Calculated properties

crystal & space group & system & theory & result & experiment \\
\hline
scandium silver tin sulfide ScAgSnS$_{4}$ & Imma, #74 & - & HSE06 hybrid DFT & lattice parameter a 7.595 Å; cell parameter along the b axis 7.626 Å; c 10.78 Å; theoretical density 4.252 g cm⁻³; average nearest-neighbor distance ⟨d$_{NN}$⟩ 2.534 Å & - \\
FeB-type titanium monosilicide & - & - & r2SCAN meta-GGA & lattice parameter a 6.502 Å; cell parameter along the b axis 3.635 Å; c 4.988 Å; theoretical density 4.279 g cm⁻³; average nearest-neighbor distance ⟨d$_{NN}$⟩ 2.476 Å; smallest first-neighbour distance of titanium 2.562 Å & a = 6.55, b = 3.64, c = 4.99 Å (published cell of synthetic TiSi, on the paper's own axes), density 4.32 g/cm³ (X-ray) \\
indium gallium magnesium oxide InGaMgO$_{4}$ & R3m, #160 & +1.6% equibiaxial strain in (0001), other strain components zero & revTPSS & CBM effective mass 0.22 m_e & - \\
SiMnSe$_{4}$ & C2/m, #12 & biaxially strained by +0.5% in the (100) plane & r²SCAN+rVV10 & average volume per atom 21.5 A^3/atom & - \\
lead rhenium fluoride PbReF$_{6}$ & R$\bar{3}$m, #166 & - & SevenNet-0 (machine-learned potential) & c$_{11}$ 73.89 GPa; c$_{12}$ 78.68 GPa; c$_{13}$ 42.70 GPa; c$_{33}$ 74.93 GPa; c$_{44}$ 4.97 GPa & - \\
rock-salt NbC & Fm-3m & +1.6% biaxial strain in the (110) plane & r2SCAN meta-GGA & electronic DOS in a window of about ±0.2 eV centered on the Fermi energy 0.363 states/eV per atom; ⟨v$_{F}$⟩ 8.177 10⁵ m/s; strain energy 11.31 meV/atom; average in-plane normal stress (+ tensile, − compressive) 9.900 GPa & - \\
lanthanum platinum aluminum germanide LaPtAlGe & Cmcm, #63 & uniaxial strain ∥ [010]: -1% & GGA-PBEsol & average volume per atom 20.5 A^3/atom & - \\
NbZn$_{4}$ intermetallic & R$\bar{3}$m, #166 & - & PBEsol+DMFT & largest long-lived d-shell local moment in the paramagnetic state 0.148 Bohr magnetons; maximum short-time (τ = 0) d-shell moment 1.764 Bohr magnetons; quasiparticle mass enhancement 1/Z 1.087 & - \\
LiGa$_{2}$PSe$_{2}$ & I$\bar{4}$m2, #119 & - & GGA-PBEsol & extinction coefficient at 193 nm 2.586 & - \\
niobium molybdenum sulfide NbMoS$_{4}$ & P$\bar{3}$m1, #164 & - & rev-vdW-DF2 & electronic DOS in a window of about ±0.4 eV centered on the Fermi energy 0.371 states/eV per atom & - \\
C$_{18}$H$_{10}$Se$_{2}$ & P2$_{1}$/c, #14 & - & r²SCAN+D4 & average volume per atom 10.8 A^3/atom & - \\
Sc2Pt9Ga & P4/mmm & - & GGA-PBEsol & c$_{33}$ 334.2 GPa; c$_{44}$ 118.8 GPa; ν (Hill average) 0.317; longitudinal sound velocity v$_{l}$ (polycrystalline) 4.579 km/s; polycrystalline shear wave velocity 2.372 km/s; Debye temperature derived from elastic moduli 319.2 K & - \\